When sodium tetrafluoroferrate(III) (space group Cmc21, No. 36) is calculated with DFT-r2SCAN, the formation energy per atom is -2.77 eV/atom.
We ran DFT-r2SCAN on GdLu2ScAl4 (space group P4/mmm, No. 123) and found that its K_0 is 71 GPa.
When TaW (space group Pnma, No. 62) is calculated with DFT-PBE, the D_calc is 17.79 g/cm^3, the ΔE vs. competing phases is -4 meV per atom, the E_coh is 8.33 eV/atom and the electronic DOS g(E_F) is 0.82 per eV per atom.
We ran QSGW on alpha-BiB3O6 (space group C2) and found that its calculated band gap is 7.65 eV. When it is measured, the band gap is 4.55 eV (single crystal).
We ran DFT-HSE06 on Ca2TiF6 (space group Immm, No. 71) and found that its calculated band gap is 3.31 eV.
When Ni2PtO6 (space group P-31m, No. 162) is calculated with r²SCAN+rVV10, the K_0 is 87 GPa.
We ran r²SCAN+rVV10 on BI3 (space group P63/m) and found that its formation energy per atom is -0.07 eV/atom. Experiment gives it a formation enthalpy of -37 kJ/mol.
When NaLa2(CO3)3F (space group P-6m2, No. 187) is calculated with DD-r²SCANH with spin-orbit coupling, the DD-r²SCANH direct–fundamental gap difference E_g,dir − E_g is 0.00 eV.
We ran a study of an altermagnet's splitting in HSE06 (with r²SCAN's k-mesh correction) on Mn2VS3 (space group P63/mcm, No. 193) (remark: from a coarse k-mesh) and found that its average altermagnetic spin splitting (HSE06) is 0.036 eV.
We ran DFT-HSE06 on NaCaN (space group F-43m, No. 216) and found that its calculated band gap is 2.18 eV.
When Pr3O3I2Cl (space group C2/m) is calculated with DFT-PBE, the formation energy per atom is -2.75 eV/atom.
When KSiBO4 (space group R-3m, No. 166) is calculated with r²SCAN+rVV10, the shear elastic modulus is 60.2 GPa and the modulus of elasticity in tension is 151 GPa.